Computed values

## chalcopyrite AgInSe2 (space group I-42d)
rVV10 results
ΔHf: -0.36 eV/atom
measured: formation enthalpy = -241.8 kJ/mol

## hexagonal ZrCl3 (zirconium(III) chloride) (space group No. 193)
r2SCANh results
calculated band gap Eg: 1.16 eV

## orthorhombic GdFeO3 (gadolinium ferrite) (space group No. 62)
r²SCAN results
remark: the highest polar mode's
zone-center transverse-optic mode frequency ωTO: 534 cm^-1

## MnP-type NiSi (space group Pnma)
r2SCAN0 results
mean atomic volume: 11.6 Å^3/atom
measured: volume = 12.09 Å³/atom (diffraction)

## cubic lanthanum dihydride
revTPSS results
ΔHf: -0.70 eV/atom
measured: formation enthalpy = -48.3 kcal/mol (298 K)

## orthorhombic BaCrO4 (barium chromate(VI)) (space group No. 62), at the r²SCAN equilibrium geometry
mTASK results
calculated band gap Eg: 3.70 eV
measured: band gap = 2.63 eV (powder, UV-visible diffuse reflectance)

## OsTe2 (space group Pa-3)
AM05 results
calculated band gap Eg: 0.00 eV

## monoclinic Bi3FeMo2O12 (bismuth iron molybdate) (space group No. 15)
RPBE results
mean atomic volume: 15.2 Å^3/atom

## geikielite (magnesium metatitanate)
r2SCANh results
optical permittivity ε_opt: 4.15

## hexagonal Pb3Zr5 (space group No. 193)
PBE+D3 results
mean atomic volume: 23.0 Å^3/atom
measured: volume = 23.04 Å³/atom (diffraction)

## Sr2YbNbO6 (space group P21/c)
RPBE results
mean atomic volume: 14.6 Å^3/atom
measured: volume = 13.83 Å³/atom (295 K, diffraction)

## magnetite (ferrosoferric oxide)
r2SCAN+rVV10 results
ΔHf: -1.68 eV/atom
measured: formation enthalpy = -1120.9 kJ/mol (magnetite, 298 K)